DFT results

Formula, Space group, System, Method, Remark, Result, measured
AlSe (aluminum monoselenide), No. 166, -, r²SCAN+D3(BJ), -, ρ 3.528 g/cm^3; mean NN distance 2.445 Å; unit-cell edge length a 3.751 Å; c-axis length 24.55 Å; d_min(Al–any atom) 2.445 Å, -
Ga1 H1 P1 Rb1, No. 156, -, PBEsol, -, bulk modulus B 39 GPa, -
RhSi (rhodium silicide), No. 14, -, HSE12s, -, computed band gap E_g 0.00 eV, -
Cs3 H4 K1, No. 65, -, r2SCAN, -, mean atomic volume 30.0 A^3/atom, -
Hg4SSe2Te, C2/m, on the lattice of Sn4SSe2Te, PBEsol, -, D(E) averaged from about 0.2 eV below to about 0.2 eV above E_F 0.432 states/eV per atom, -
calcite-type magnesium carbonate, -, at p = 15 GPa, PBEsol, -, bulk modulus B 181 GPa, "MgCO3 (calcite-type rhombohedral, R-3c) at ambient pressure: bulk modulus 108 GPa (300 K, powder XRD in diamond-anvil cell)"
chalcopyrite zinc germanium arsenide, -, "+3.6% (110) biaxial strain, out-of-plane dimension fixed", HSE06, -, computed band gap E_g 0.46 eV, "unstrained ZnGeAs2 (I-42d): band gap 1.16 eV (thermal gap, extrapolated to 0 K, conductivity)"
CaRu2GeP, I4mm, -, PET-OMat-S (machine-learned potential), -, G_VRH 68.35 GPa; Hill-averaged Young's modulus 170.3 GPa; elastic stiffness constant C11 235.1 GPa; elastic stiffness constant C12 78.59 GPa; elastic stiffness constant C13 65.33 GPa; elastic stiffness constant C33 146.3 GPa, -
Sr2CrNbO6, C2/m, +2% uniaxial strain along [010], HSE06, not the ground state, maximum local spin moment 2.554 μ_B; strain energy 3.990 meV per atom; axial stress under uniaxial loading (tensile positive) 5.250 GPa, -
Ag1 Cu3 S4 Tl4, No. 121, -, r²SCAN+rVV10, -, ρ 8.143 g/cm^3; mean NN distance 2.620 Å; unit-cell edge length a 5.591 Å; c-axis length 16.23 Å; Cu–neighbour distance averaged over the 4 closest atoms 2.426 Å; Ag–neighbour distance averaged over the 4 closest atoms 2.572 Å, -
Sr2Mn2OS2F2, I4/mmm, -, SevenNet-l3i5 (machine-learned potential), without LO-TO splitting, highest Γ-point phonon frequency 333 cm^-1, -
Ge1 S5 Sb2 Sn1, No. 160, -, MS-PBEl, doubtful: it includes the strain energy of another functional's geometry, ΔE_f -0.12 eV/atom, -
Ca4 Ga3 Li1 N6, No. 229, -, r2SCAN, -, ΔE_f -0.47 eV/atom, -
Hg5 S1 Te4, No. 44, -, Stillinger-Weber (force field), -, G_VRH 14.94 GPa; Hill-averaged Young's modulus 40.49 GPa; Poisson's ratio ν_H in the Hill approximation 0.355; longitudinal sound velocity v_l (polycrystalline) 2.866 km s⁻¹; transverse sound velocity v_t of the polycrystalline aggregate 1.359 km s⁻¹; Debye temperature Θ_D from the average sound velocity 143.8 K, -
Ge1 Pd3 Pt3 Si2, No. 189, -, HSE06, -, ΔE_f -0.81 eV/atom, -
Mg3Zn2O5, I4/mmm, +1.8% shear strain between [001] and [100], LDA, -, strain energy 1.169 meV per atom; shear stress component 2.254 GPa, -
Cs1 In2 K1 Pb2, No. 99, -, HSE06, -, mean atomic volume 38.9 A^3/atom, -
MgHg2S3, Immm, -, PBEsol, -, mean atomic volume 19.6 A^3/atom, -
Al4 Cu1 Pd1 Sc2, No. 38, -, r2SCAN, -, ρ 4.558 g/cm^3; mean NN distance 2.552 Å; unit-cell edge length a 6.647 Å; b 4.150 Å; c-axis length 9.717 Å; avg. NN distance at the Sc site (17 neighbors) 3.169 Å, -
CsCl-type TiCo, -, +2% (110) biaxial strain, LDA, -, magnetization M 0.00 μB per atom, -
Sc4HfTiIn6, I4/mmm, -, MACE-MPA-0 (machine-learned potential), -, bulk modulus B 76 GPa, -
27R-SiC, R3m, -, PET-OMat-S (machine-learned potential), -, mean atomic volume 10.5 A^3/atom, "volume 10.34 Å³/atom (27-layer polytype, diffraction)"
Ag2 Be1 Pb1 Se1 Te3, No. 1, -, PET-OMAD-S (machine-learned potential), -, lowest q = 0 optical phonon frequency ν_opt (minus sign if imaginary) 28.26 cm^-1, -
Cr2 Mo1 Rh9, No. 164, -, HSE06, doubtful, ΔE_f -0.21 eV/atom, -
Al1 As4 Ga1 In2, No. 115, -, PBEsol, -, elastic stiffness constant C33 90.29 GPa; elastic stiffness constant C44 42.23 GPa; Poisson's ratio ν_H in the Hill approximation 0.279; Vickers hardness predicted by an empirical model 4.919 GPa; longitudinal sound velocity v_l (polycrystalline) 4.557 km s⁻¹; transverse sound velocity v_t of the polycrystalline aggregate 2.522 km s⁻¹, -
Pt3 Rh1, No. 47, -, PBEsol, -, λ 0.536; electron mean free path (EMFP) at room temperature 4.493 nm, -
Ag3 Au1, No. 139, -1% (001) biaxial strain, HSE06, -, D(E) averaged from about 0.2 eV below to about 0.2 eV above E_F 0.224 states/eV per atom; average v_F 15.02 10⁵ m/s; strain energy 0.856 meV per atom; half-trace of the in-plane stress tensor (compression negative) -0.910 GPa, -
Au2 Ba1 P2 Sr1, No. 164, -, PET-OMAD-S (machine-learned potential), -, bulk modulus B 66 GPa, -
Al1 Mo3 W2, No. 123, -, PBEsol, -, "elastic stiffness constant C33 321.5 GPa; elastic stiffness constant C44 83.75 GPa; direction-averaged Drude plasma frequency 4.417 eV; ω_p (basal plane) 4.943 eV; intraband plasma frequency ω_p (E ∥ c) 3.110 eV; product of resistivity and electron mean free path, averaged over directions 9.644 10⁻¹⁶ Ω m²", -
K5H3F2, C2/m, -, HSE06+BSE, -, lowest direct exciton binding energy 1.355 eV; energy of the first bright exciton 3.865 eV; real part of the complex refractive index at 589 nm with excitonic effects 1.759, -
Ba1 Mg1 Sb1, No. 139, -, r2SCAN, -, ΔE_f -0.88 eV/atom, -
Ag1 Al2 Cu1 Te4, No. 82, +1% (100) biaxial strain, optB88-vdW, -, computed band gap E_g 0.95 eV, -